DFT results

| compound | symmetry | case | experiment | method | V/N [Å³ per atom] |
|---|---|---|---|---|---|
| ordered WSe₀.₂₅Te₁.₇₅ | Cm | +1.6% uniaxial strain along [001] | - | r²SCAN+rVV10 | 25.3 |
| ordered WS₁.₅Te₀.₂₅Se₀.₂₅ | Cm | - | - | PET-MAD-S 1.6+D3(BJ) (machine-learned potential) | 19.3 |
| Ga7P2As2Sb3 | R3m | - | - | DFT-HSE06 | 24.7 |
| Zr2SiN | R-3m | - | - | DFT-r2SCAN | 15.7 |
| AgCuBeSiS₄ | I4̄ | - | - | DFT (LDA) | 17.0 |
| intermetallic Ca₂Mg₃La | P4/mmm | - | - | SevenNet-0 (machine-learned potential) | 31.2 |
| lanthanum oxide | Pbcn | - | La2O3 (Ia-3): volume = 18.62 Å³/atom (diffraction) | PET-OMAD-S (machine-learned potential) | 17.2 |
| dicobalt carbide | Pnnm | - | volume = 9.38 Å³/atom (diffraction) | PET-OMat-S (machine-learned potential) | 9.1 |
| Ba₃B₂Ti₃O₁₂ | P6̄2m | +0.8% biaxial strain in the (0001) plane | unstrained Ba3B2Ti3O12 (P-62m): volume = 13.03 Å³/atom (diffraction) | DFT-PBEsol | 12.7 |
| InPS | P2₁/m | - | - | PET-OMat-S (machine-learned potential) | 21.1 |
| intermetallic MgNbCuNi | F4̄3m | - | - | SevenNet-l3i5 (machine-learned potential) | 14.4 |
| 2H-vanadium ditelluride | P6₃/mmc | - | VTe2 (C2/m): volume = 24.47 Å³/atom (diffraction) | DFT (LDA) | 24.2 |
| Ra₂AuInO₄ (radium gold indium oxide) | P4/mmm | +0.75% biaxial strain in the (110) plane | - | DFT-PBEsol | 18.9 |
| intermetallic W₄CuGa | I422 | - | - | DFT-PBEsol | 14.6 |
| TiTaNbC₃ (titanium tantalum niobium carbide) | Imm2 | - | - | DFT-HSE06 | 10.7 |
| ordered InAs₀.₄P₀.₆ | R3m | - | - | GFN1-xTB (tight binding) | 27.1 |
| PSe₂ | C2 | - | - | rVV10 | 26.6 |
| Pb₂MgS₂Se | Immm | - | - | DFT-HSE06 | 24.4 |
| FePt | P4/nmm | - | FePt (P4/mmm): volume = 13.80 Å³/atom (diffraction) | PET-OMat-S (machine-learned potential) | 14.0 |
| TaNb₂N₃ (tantalum niobium nitride) | P6̄2c | - | - | PET-OMat-S (machine-learned potential) | 11.7 |
| intermetallic ZrNi₆Al | P4/mmm | -1.5% biaxial strain in the (110) plane | - | DFT-HSE06 | 11.6 |
| intermetallic Zr₂Fe₂Al | Immm | -1.5% uniaxial strain along [100] | - | HSE12 | 15.8 |
| intermetallic Mo₃RhPt₂ | P4/mmm | - | - | WC | 14.8 |
| Mg3Cd3Se2Te4 | P3m1 | +0.5% biaxial strain in the (0001) plane | - | DFT-PBEsol | 31.5 |
| NaLiTe | Pnma | - | volume = 25.07 Å³/atom (diffraction) | r²SCAN+SOC | 24.5 |
| CaMg₃O₄ (calcium magnesium oxide) | Cmmm | - | - | DFT-PBEsol | 10.4 |
| AlB₄P₄Sb | I4̄ | - | - | DFT (LDA) | 13.9 |
| VWCN | P3m1 | -0.8% uniaxial strain along [11-20] | - | vdW-DF-cx | 9.5 |
| ordered AlP₀.₅As₀.₅ | Pmc2₁ | at 2 GPa | - | DFT-r2SCAN | 21.1 |
| NbAsS | Immm | +3% uniaxial strain along [001] | - | DFT-HSE06 | 17.3 |
| wurtzite gallium nitride | - | +1.2% uniaxial strain along [1-100] | unstrained GaN (P63mc): volume = 11.52 Å³/atom (diffraction) | Tersoff (force field) | 11.4 |
| intermetallic Mg₂Y₃In | P3̄m1 | - | - | DFT-HSE06 | 27.0 |